Calculated properties

With DFT (PBEsol), we obtain for W3Mo2Ru5 (P4/mmm) an elastic stiffness constant C33 of 452.9 GPa, an elastic stiffness constant C44 of 167.0 GPa, a Poisson's ratio from the Hill-averaged bulk and shear moduli of 0.314, a longitudinal sound speed in the polycrystalline material of 5.898 km/s, a speed of sound (shear waves, polycrystal) of 3.069 km/s and a Debye temperature (elastic) of 419.7 K. Calculations on rhombohedral Y4C2SeS (R3m) with DFT (PBEsol) yield a computed minimum direct band gap of 0.221 eV. With DFT (LDA), we obtain for monoclinic Ag4C4N4Te3S (Pm) (+3% (001) biaxial strain) a computed band gap Eg of 1.63 eV. Calculations on TiZr3S4Se4 (P3m1) (+1% uniaxial strain along [1-100], other dimensions held) with HSE06+D3 yield a mean distance to the closest neighbouring atom of 2.530 Å, a shortest S nearest-neighbour distance of 2.453 Å and a longest S bond length in the first coordination shell of 2.549 Å. With DFT (r2SCAN), we obtain for NaAgTa2N4 (P1) (at 8 GPa) a longest Na bond length in the first coordination shell of 2.327 Å and a dilatation ΔV/V of -6.787 %. Calculations on tetragonal Ce2HfN2S2 (I4/mmm) with DFT (PBEsol) yield a net spin moment of 0.28 Bohr magnetons per atom. With DFT (PBEsol), we obtain for A15 Nb3In a V/N of 18.2 Å3/atom. Experimentally, it has a volume of 18.64 Å³/atom (diffraction). Calculations on tetragonal ZrPd2Co (P4/mmm) with MS2 yield an electronic DOS in a window of about ±0.2 eV centered on the Fermi energy of 0.371 states/eV per atom, a mean carrier speed at the Fermi energy of 3.505 10⁵ m/s, a spin polarization ratio near the Fermi energy of -85.32 % and a largest atomic spin magnetic moment of 1.258 μB. Calculations on Fe3PtPd2Ni2 (Amm2) (-0.5% biaxial strain in the (010) plane) with DFT (PBEsol) yield a net spin moment of 1.35 Bohr magnetons per atom. Calculations on Hf3Pt (Cmcm) with PET-OMat-S (machine-learned potential) yield a V/N of 20.7 Å3/atom. Calculations on CuSiNS (R3m) with RPA@r2SCAN yield a heat of formation of 0.50 eV/atom. With PET-OMat-S+D3(BJ) (machine-learned potential), we obtain for Ba2Na4Sn2SeS5Te2 (Cm) a bulk modulus K of 28 GPa. With DFT (r2SCAN), we obtain for monoclinic B8N2AsP3Sb2 (C2) (remark: doubtful) a mh* (harmonic average over directions) of 0.459 m_e. With MACE-MPA-0 (machine-learned potential), we obtain for tetragonal ZrCrAl6 (P4/mmm) an isotropic shear modulus μ (Hill approximation) of 82.28 GPa, a Hill-averaged Young's modulus of 200.5 GPa, an elastic stiffness constant C11 of 186.1 GPa, an elastic stiffness constant C12 of 96.54 GPa, an elastic stiffness constant C13 of 67.68 GPa and an elastic stiffness constant C33 of 232.6 GPa. Calculations on cubic AlYMg2 (Fm-3m) with DFT (PBEsol) yield a V/N of 21.5 Å3/atom. Calculations on rhombohedral Ni2CuSn4 (R-3m) with DFT (r2SCAN) yield a V/N of 18.6 Å3/atom. Calculations on Ba4As2S (Fd-3m) (on the lattice of Ba4P2S) with r2SCAN-L yield a computed band gap Eg of 0.98 eV. With DFT (r2SCAN), we obtain for tetragonal Y2In3GaN6 (P4mm) (at a pressure of 5 GPa) a V/N of 12.7 Å3/atom. Calculations on orthorhombic Li2Ba2BiSb (Imma) (+1% (001) biaxial strain) with GW (G0W0 from r2SCAN) yield a computed band gap Eg of 0.86 eV. With vdW-DF2, we obtain for monoclinic PbGe2Te3 (P21/m) (remark: doubtful: it includes the strain energy of another functional's geometry) a heat of formation of 0.01 eV/atom. Calculations on trigonal ZrMo2O8 (P-3m1) (+1% uniaxial deformation along [11-20]) with r2SCAN+rVV10 (remark: doubtful: the cells may differ in a second way, such as a distortion that only some of them made, so their differences needn't come from the stated change) yield a computed band gap Eg of 3.39 eV. Calculations on trigonal Y3TiSn2N2 (P3m1) with DFT (PBEsol) yield a bulk modulus K of 110 GPa. With DFT (r2SCAN), we obtain for Zn4TaNbO9 (P3c1) a V/N of 11.0 Å3/atom. With DFT (LDA), we obtain for Zr2Zn3Al3 (Pmmm) (+0.75% biaxial strain in the (100) plane) an electronic DOS in a window of about ±0.2 eV centered on the Fermi energy of 0.300 states/eV per atom.